DFT results

With PBEsol+SOC, we obtain for NbRuMo₄ intermetallic (Cmm2) a mean density of states in a window of roughly ±0.2 eV centred on E_F of 0.977 states/eV per atom, a maximum spin magnetic moment on a single atom of 0.379 μB and a largest orbital moment magnitude on any atom of 0.017 μB.

Calculations on SnGe₃C₆ (I4̄m2) with GFN1-xTB (tight binding) yield a G_Hill of 115.3 GPa, a modulus of elasticity (Hill average) of 288.6 GPa, an elastic stiffness c11 of 369.5 GPa, an elastic stiffness c12 of 67.29 GPa and an elastic stiffness c13 of 133.6 GPa.

Calculations on zirconium zinc carbide (Zr₂ZnC) (P6₃/mmc) with mBEEF yield a mean density of states in a window of roughly ±0.2 eV centred on E_F of 0.728 states/eV per atom.

Calculations on MgBe₂SeS₂ (Cc) (uniaxial [001] strain of -1.2%) with DFT (PBEsol) yield a cell volume per atom of 17 Å3/atom.

With GAM, we obtain for CaPdAuAg intermetallic (I4̄m2) (remark: doubtful: it includes the strain energy of another functional's geometry) a ΔE_f of -0.3 eV per atom.

Calculations on CsKLi2Te2 (P-3m1) with DFT (PBEsol) yield an elastic stiffness c13 of 14.30 GPa, an elastic stiffness c33 of 26.02 GPa, an elastic stiffness c44 of 12.55 GPa, a Poisson's ratio (Voigt–Reuss–Hill average) of 0.244, an aggregate compressional wave velocity V_P of 2.986 km s⁻¹ and an aggregate shear-wave velocity V_S of 1.737 km s⁻¹.

With SevenNet-0 (machine-learned potential), we obtain for Ga2NP (R3m) (-1.5% biaxial strain in the (0001) plane) an E_strained − E_unstrained of 2.929 meV per atom and a direction-averaged in-plane stress σ_ip (positive for tension) of -1.898 GPa.

Calculations on gold aluminum sulfide (AuAlS₂) (P2/c) (uniaxial [001] strain of +0.75%) with r2SCAN+rVV10 yield an E_strained − E_unstrained of 0.409 meV per atom and a σ (uniaxial, tension positive) of 0.938 GPa.

With HSE06 hybrid DFT, we obtain for Li₂SiSe₃ (Cc) a calculated E_g of 3.6 eV.

When unstrained CdS (F-43m) is measured, the volume is 24.81 Å³/atom (diffraction). Calculations on zincblende cadmium sulphide (uniaxial [110] strain of +1%) with PET-OMAD-S (machine-learned potential) yield a cell volume per atom of 25 Å3/atom.

With HSE06+D3(BJ), we obtain for Sn3Se4Te2 (P3m1) (at 3 GPa) a mean density of states in a window of roughly ±0.2 eV centred on E_F of 0.095 states/eV per atom.

Calculations on LaPtBN (P4/nmm) with r2SCAN meta-GGA (remark: doubtful) yield a bulk resistivity at room temperature of 33 micro-ohm cm.